Calculated properties

HSE06@PBE gives o-hafnia(100) (Pca21) (5.3-Å-thick slab) an ionization energy of 8.5 eV.
DFT-PBE predicts that cubic zinc selenide(110) (6.0-Å-thick slab) has an ionization energy of 5.6 eV. In the lab, it shows an ionisation energy of 6.82 eV ((110) face).
BLYP predicts that ordered In0.5Al0.5N(110) (I-42d) (4.9-Å-thick slab) has an ionization energy of 4.8 eV.
HSE06@PBE predicts that ordered Hg0.5Zn0.5S(11-20) (P3m1) (5.9-Å-thick slab) has an ionization energy of 6.7 eV.
DFT-PBEsol predicts that the (010) surface of Ga3AlAs2P2 (Cm) (3.9 Å film) has an ionization energy of 5.5 eV.
LAK predicts that indium antimonide-I(110) (6.9-Å-thick slab) has an ionization energy of 4.7 eV. When the (110) surface of InSb (F-43m) is measured, the ionisation energy is 4.84 eV (single crystal, (110) face, 1x1 surface).
DFT-PBE gives Be2BiI(11-20) (P3m1) (10.3-Å-thick slab) (remark: doubtful: the cells may differ in a second way, such as a distortion that only some of them made, so their differences needn't come from the stated change) an ionization energy of 4.6 eV.
PBE+D3(BJ) predicts that a two-dimensional crystal of ordered InSe0.5S0.5 (R3m) (3-layer-thick film) (remark: doubtful) has an ionization energy of 5.8 eV.
DFT-PBE predicts that ordered AlP0.5As0.5(11-20) (R3m) (5.9-Å-thick slab) has an ionization energy of 5.5 eV.
DFT (LDA) gives M'-yttrium tantalate(010) (5.4-Å-thick slab) an ionization energy of 7.9 eV.
DFT-PBE gives the (010) surface of Ga2AlN3 (Imm2) (9.5 Å film) an ionization energy of 5.8 eV.
LAK gives ScAl5N6(010) (C2/m) (13.2-Å-thick slab) an ionization energy of 4.8 eV.
DFT-PBE gives In2Al3P2As3(11-20) (R3m) (8.1-Å-thick slab) an ionization energy of 5.2 eV.
WC gives a (001)-oriented film of lead selenide (~9 Å thick, outermost Pb replaced by Sn) an ionization energy of 4.3 eV.
optB88-vdW predicts that Pb4SnS3Te2(010) (I4mm) (12.5-Å-thick slab) has an ionization energy of 4.0 eV.
PBE+D3(BJ) gives a two-dimensional crystal of AsSbSeTe2 (R3m) (3-layer-thick film) an ionization energy of 4.7 eV.
r²SCAN+rVV10 gives ordered Sn0.5Si0.5O2(010) (P21212) (4.9-Å-thick slab) an ionization energy of 8.4 eV.
HSE06+D3(BJ) predicts that Li2VAlO4(100) (Pmmn) (10.1-Å-thick slab) has an ionization energy of 4.4 eV.
rev-vdW-DF2 gives ilmenite-type lithium niobate(10-11) (17.3-Å-thick slab) an ionization energy of 7.7 eV.
HSE06@PBE gives GeSi2(001) (C2/m) (hydrogen-terminated film, 22.5 Å thick) an ionization energy of 4.7 eV.
DFT-PBEsol gives carbon(110) (Fd-3m) (hydrogen-terminated film, 13.8 Å thick) an ionization energy of 3.0 eV.
DFT-r2SCAN gives rutile titanium dioxide(001) (5.9-Å-thick slab) an ionization energy of 7.1 eV. Experimentally, it has an ionisation energy of 7.36 eV (single crystal, (001) face, photoelectron spectroscopy).
PBE+U predicts that magnesium metavanadate(110) (C2/m) (9.6-Å-thick slab) has an ionization energy of 7.1 eV.
r²SCAN+rVV10 gives a sheet of beta-InSe (P63/mmc) (2 layers) an ionization energy of 6.0 eV.
DFT-PBEsol gives a (10-10)-oriented film of cadmium selenide (~11 Å thick, outermost Se replaced by S) an ionization energy of 5.8 eV.
DFT-PBEsol predicts that Cd2ZnTe3(110) (Cmc21) (13.2-Å-thick slab) has an ionization energy of 5.3 eV.
HSE06@PBE predicts that the (10-10) surface of 6H-ZnS (P63mc) (4.4 Å film) has an ionization energy of 5.7 eV. As measured, ZnS (phase not stated) has an ionisation energy of 7.5 eV (photothreshold).
PBE0@PBE gives a two-dimensional crystal of HfSSe (P3m1) (5-layer-thick film) (remark: doubtful: the k-mesh, or the interpolation on it, may be too coarse) an ionization energy of 6.4 eV.
PW91 predicts that ordered Mg0.5Zn0.5O(100) (Pmn21) (9.8-Å-thick slab) has an ionization energy of 5.7 eV.
DFT-PBE predicts that zincblende gallium antimonide(110) (F-43m) (10.8-Å-thick slab) has an ionization energy of 4.3 eV. In experiments on it, the ionisation energy is 4.91 eV ((110) face).
DFT (LDA) gives a (010) slab of mohite (dicopper tin trisulfide) (11.4-Å-thick slab) an ionization energy of 5.1 eV. When Cu2SnS3 (Cc) is measured, the ionisation energy is 5.18 eV (powder, photoemission yield spectroscopy).
PBE+D3(BJ) predicts that a two-dimensional crystal of Bi2Te2Se (R-3m) (1-layer slab) has an ionization energy of 5.4 eV.